With PBEsol+SOC, we obtain for the (110) surface of Fe4GaAl5 in P4/mmm (4.1 Å film) a density of states within about 0.2 eV of the Fermi level of 0.681 states/eV per atom, a largest spin moment on one atom of 2.144 μB and a largest orbital moment on one atom, in size of 0.068 μB.

With PBEsol, we obtain for the (010) surface of Ni2GeSi in Pmc21 (5.6 Å film) a density of states within about 0.2 eV of the Fermi level of 0.641 states/eV per atom.

Calculations on CoS4Ti2(001) in C2/m, no. 12 (10.2 Å film) with LDA yield a density of states within about 0.2 eV of the Fermi level of 0.573 states/eV per atom.

Calculations on AlMnRh2(110) in Fm-3m, no. 225 (6.3 Å film) with MVS yield a density of states within about 0.2 eV of the Fermi level of 0.585 states/eV per atom and a largest spin moment on one atom of 4.196 μB.

With r2SCAN+D3(BJ), we obtain for TaMo2S3Se3 in Cm a density of states within about 0.2 eV of the Fermi level of 0.320 states/eV per atom.

Calculations on a film with its surfaces parallel to the (010) planes of LuNi (about 8 Å thick) with BEEF-vdW yield a density of states within about 0.2 eV of the Fermi level of 0.711 states/eV per atom.

Calculations on the (10-11) surface of Hf10Ga6C in P-31m (8.7 Å film) with r2SCAN yield a density of states within about 0.2 eV of the Fermi level of 0.832 states/eV per atom.

Calculations on MoV(110) in Fd-3m, no. 227 (8.6 Å film) with PBEsol (remark: doubtful) yield a density of states within about 0.2 eV of the Fermi level of 1.044 states/eV per atom.

Calculations on the (101) surface of Ca9In4 in I4/m (4.9 Å film) with PBEsol yield a density of states within about 0.2 eV of the Fermi level of 0.559 states/eV per atom.

With WC, we obtain for Ag2AuIn(100) in I-4m2, no. 119 (8.3 Å film) (remark: doubtful) a density of states within about 0.2 eV of the Fermi level of 0.305 states/eV per atom.

Calculations on MgNiSc(001) in Cmcm, no. 63 (5.7 Å film) with r2SCAN yield a density of states within about 0.2 eV of the Fermi level of 0.756 states/eV per atom.

Calculations on the (110) surface of Fe5Co3PtNi in P4mm (5.8 Å film) with HSE06 yield a density of states within about 0.2 eV of the Fermi level of 0.225 states/eV per atom, a spin polarisation near the Fermi level of 28.17 % and a largest spin moment on one atom of 3.487 μB.

Calculations on AuPt2Zn3(110) in P4/mmm, no. 123 (8.0 Å film) with r2SCAN+SOC (remark: doubtful) yield a density of states within about 0.2 eV of the Fermi level of 0.355 states/eV per atom.

Calculations on CuPd2Ta in I4/mmm, no. 139 with mBEEF yield a density of states within about 0.2 eV of the Fermi level of 0.474 states/eV per atom and a mean Fermi velocity of 2.718 10⁵ m/s.

With HSE06, we obtain for the (11-20) surface of Nb2CSb in R-3m (6.5 Å film) a density of states within about 0.2 eV of the Fermi level of 0.534 states/eV per atom.

Calculations on AsCu4(101) in I4/m, no. 87 (9.3 Å film) with BEEF-vdW yield a density of states within about 0.2 eV of the Fermi level of 0.264 states/eV per atom.

With HISS, we obtain for V3C in Pmmn a density of states within about 0.2 eV of the Fermi level of 0.347 states/eV per atom.

With vdW-DF-C09, we obtain for NiSiZr(001) in I4/mmm, no. 139 (6.5 Å film) a density of states within about 0.2 eV of the Fermi level of 1.476 states/eV per atom.

With LDA, we obtain for the (110) surface of ZrIrPdAl in F-43m (6.7 Å film) a density of states within about 0.2 eV of the Fermi level of 0.589 states/eV per atom.

Calculations on AlCoTi(001) in Cmcm, no. 63 (6.0 Å film) with r2SCAN yield a density of states within about 0.2 eV of the Fermi level of 0.774 states/eV per atom.

Calculations on a (110) film of TaNi2Al (about 13 Å thick) with HSE06 yield a density of states within about 0.2 eV of the Fermi level of 0.388 states/eV per atom.

With rVV10, we obtain for SnTi2Zn in I4/mmm, no. 139 a density of states within about 0.2 eV of the Fermi level of 0.788 states/eV per atom and a mean Fermi velocity of 3.115 10⁵ m/s.

Calculations on AgCu3 in P4/nmm, no. 129 with PBEsol yield a density of states within about 0.2 eV of the Fermi level of 0.294 states/eV per atom.

Calculations on Ag2Pd5(001) in C2/c, no. 15 (7.1 Å film) with PBEsol yield a density of states within about 0.2 eV of the Fermi level of 1.647 states/eV per atom.

Calculations on the (001) surface of Sr2Bi3 in Pnna (6.6 Å film) with r2SCAN yield a density of states within about 0.2 eV of the Fermi level of 0.590 states/eV per atom.

Calculations on Pd5Zr3(110) in P4/mmm, no. 123 (12.2 Å film) with BEEF-vdW yield a density of states within about 0.2 eV of the Fermi level of 0.698 states/eV per atom.

With r2SCAN+SOC, we obtain for Ru6Si5Ti(010) in Cmmm, no. 65 (6.2 Å film) a density of states within about 0.2 eV of the Fermi level of 0.461 states/eV per atom.

With HSE06, we obtain for MoRu6 in C2/m a density of states within about 0.2 eV of the Fermi level of 0.811 states/eV per atom.

With HISS, we obtain for Co in P6/mmm, no. 191 (remark: doubtful: the cells may be in different spin or electronic states, so their differences needn't come from the stated change) a density of states within about 0.2 eV of the Fermi level of 0.431 states/eV per atom, a spin polarisation near the Fermi level of -55.28 % and a largest spin moment on one atom of 2.094 μB. Measurements on Co (P63/mmc) find an ordered moment of 1.71 μB (powder, for Co).

With r2SCAN, we obtain for the (100) surface of La2Ag2O5 in C2/m (18.4 Å film) a density of states within about 0.2 eV of the Fermi level of 0.270 states/eV per atom.

With LDA (VWN), we obtain for BaFe2Si2(101) in I4/mmm, no. 139 (11.4 Å film) a density of states within about 0.2 eV of the Fermi level of 0.979 states/eV per atom, a spin polarisation near the Fermi level of -36.53 % and a largest spin moment on one atom of 1.601 μB.

Calculations on La2PtPd2 in Immm with HSE12s+SOC yield a density of states within about 0.2 eV of the Fermi level of 0.466 states/eV per atom.